* ScGaAl2N4 (P3m1), -1% biaxial strain in the (0001) plane: DFT (PBEsol) lattice parameter a 3.184 Å, lattice constant c 10.44 Å, ρ 4.070 g/cm3, average nearest-neighbor distance 1.928 Å, shortest Sc–neighbor distance in the first coordination shell 2.001 Å, first-shell Sc bond distance (max.) 2.140 Å
* ordered Ta0.5Nb0.5P (Cm): r2SCAN meta-GGA lattice parameter a 11.90 Å, lattice parameter b 3.331 Å, lattice constant c 6.661 Å, ρ 8.797 g/cm3, average nearest-neighbor distance 2.531 Å, lattice parameter β (conventional cell) 106.2 deg
* InGaO3 (R32): DFT (PBE) lattice parameter a 5.332 Å, lattice constant c 14.08 Å, ρ 6.683 g/cm3, average nearest-neighbor distance 2.053 Å, shortest Ga–neighbor distance in the first coordination shell 2.002 Å, first-shell Ga bond distance (max.) 2.102 Å
* NiAl2 (P-3m1), -2.4% uniaxial strain along [0001]: DFT (PBEsol) lattice parameter a 2.798 Å, lattice constant c 5.902 Å, ρ 4.676 g/cm3, average nearest-neighbor distance 2.430 Å, shortest Al–neighbor distance in the first coordination shell 2.430 Å, first-shell Al bond distance (max.) 2.430 Å
* TaP (tantalum phosphide) (P-6m2), -1.2% biaxial strain in the (0001) plane: DFT (PBE) lattice parameter a 3.281 Å, lattice constant c 3.365 Å, ρ 11.22 g/cm3, average nearest-neighbor distance 2.534 Å, shortest P–neighbor distance in the first coordination shell 2.534 Å, first-shell P bond distance (max.) 2.534 Å; vs measured: unstrained TaP (NbAs type, I41md): density 10.9 g/cm³
* fcc rhenium: DFT (PBE) lattice parameter a 3.913 Å, ρ 20.64 g/cm3, average nearest-neighbor distance 2.767 Å; vs measured: Re (P63/mmc): density 21.05 g/cm³ (291 K)
* wolframite nickel(II) tungstate: DFT (PBEsol) lattice parameter a 4.530 Å, lattice parameter b 5.627 Å, lattice constant c 4.893 Å, ρ 8.162 g/cm3, average nearest-neighbor distance 1.877 Å, lattice parameter β (conventional cell) 90.14 deg; vs measured: a = 4.599, b = 5.664 Å (monoclinic wolframite, 300 K, powder XRD, on the paper's own axes)
* HfSn3S7Se (Pm), +1% uniaxial strain along [100]: PBE+D3(BJ) lattice parameter a 6.447 Å, lattice parameter b 3.647 Å, lattice constant c 11.70 Å, ρ 5.060 g/cm3, average nearest-neighbor distance 2.569 Å, shortest S–neighbor distance in the first coordination shell 2.499 Å
* CaBrCl (calcium bromide chloride) (P2/m): DFT (PBEsol) lattice parameter a 6.525 Å, lattice parameter b 4.222 Å, lattice constant c 6.582 Å, ρ 2.855 g/cm3, average nearest-neighbor distance 2.769 Å, lattice parameter β (conventional cell) 94.40 deg
* HfTi5Si6 (Pmmm), at 20 GPa: r2SCAN meta-GGA lattice parameter a 3.584 Å, lattice parameter b 3.949 Å, lattice constant c 11.22 Å, ρ 6.130 g/cm3, average nearest-neighbor distance 2.574 Å, shortest Ti–neighbor distance in the first coordination shell 2.551 Å
* ordered Mg0.5Cd0.5C6 (P6/mmm), at 5 GPa: DFT (PBEsol) lattice parameter a 4.287 Å, lattice constant c 9.278 Å, ρ 3.158 g/cm3, average nearest-neighbor distance 1.611 Å, shortest Mg–neighbor distance in the first coordination shell 2.328 Å, first-shell Mg bond distance (max.) 2.328 Å
* Cu4FeF7 (F-43m): PBE+U lattice parameter a 9.008 Å
* In2GaAlN4 (Fmm2): DFT (PBE) lattice parameter a 6.726 Å, lattice parameter b 13.52 Å, lattice constant c 9.463 Å, ρ 5.902 g/cm3, average nearest-neighbor distance 1.986 Å
* ordered Ga0.5Al0.5Sb (P-4m2): DFT (PBE) lattice parameter a 4.401 Å, lattice constant c 6.221 Å, ρ 4.688 g/cm3, average nearest-neighbor distance 2.694 Å
* BN (P-6m2), -1.5% uniaxial strain along [11-20]: rev-vdW-DF2 lattice parameter a 2.508 Å, lattice constant c 6.474 Å, ρ 2.360 g/cm3, average nearest-neighbor distance 1.437 Å, shortest B–neighbor distance in the first coordination shell 1.437 Å, first-shell B bond distance (max.) 1.449 Å; vs measured: unstrained BN (phase not stated): density 2.25 g/cm³ (ceramic, 0 to 5% porosity); unstrained BN (α-BN, graphite type, P-6m2): a = 2.504, c = 6.674 Å
* MoW2S9 (Cmmm), at 1 GPa: DFT (PBEsol) lattice parameter a 8.991 Å, lattice parameter b 15.56 Å, lattice constant c 4.617 Å, ρ 3.867 g/cm3, average nearest-neighbor distance 2.312 Å, shortest W–neighbor distance in the first coordination shell 2.309 Å